DFT results

When tetragonal Ti₄CN₃ (P4/mmm, tetragonal) is calculated with r2SCAN, the volume is 9.6 Å3/atom.
When tetragonal ordered In₀.₅Ga₀.₅N (P4̄m2, tetragonal) is calculated with PBEsol, the volume is 13.3 Å3/atom.
As measured, GaAs (F-43m) has a volume of 22.59 Å³/atom (diffraction). We ran GFN1-xTB (tight binding) on zinc-blende GaAs (F-43m) and found that its volume is 24.1 Å3/atom.
When monoclinic BaMg₂BiAs (C2/m, monoclinic) is calculated with optB88-vdW, the volume is 31.7 Å3/atom.
Experimentally, Ca3PCl3 (Pm-3m) has a volume of 26.22 Å³/atom (diffraction). We ran PET-MAD-S 1.6 (machine-learned potential) on Ca₃PCl₃ perovskite and found that its volume is 26.3 Å3/atom.
When ZnS (F-43m) is measured, the volume is 19.78 Å³/atom (diffraction). We ran MACE-MPA-0 (machine-learned potential) on zinc-blende ZnS and found that its volume is 20.2 Å3/atom.
Experimentally, YCu5 (P6/mmm) has a volume of 14.76 Å³/atom (diffraction). When CaCu5-type YCu₅ is calculated with PBEsol, the volume is 14.3 Å3/atom.
Measurements on LuS (Fm-3m) find a volume of 18.82 Å³/atom (diffraction). When B1 LuS is calculated with PET-OMat-S (machine-learned potential), the volume is 19.4 Å3/atom.
In the lab, BaS (Fm-3m) shows a volume of 32.58 Å³/atom (diffraction). We ran rSCAN on rock-salt BaS (Fm3̄m, cubic) and found that its volume is 33.3 Å3/atom.
We ran r2SCAN on tetragonal TaRuRhAl (P4mm, tetragonal) and found that its volume is 14.6 Å3/atom.
When zinc-blende AlP (F-43m) is calculated with PBE+D3(BJ), the volume is 20.3 Å3/atom.
Experimentally, HfN (Fm-3m) has a volume of 11.53 Å³/atom (diffraction). We ran WC on rock-salt HfN (Fm-3m) and found that its volume is 11.5 Å3/atom.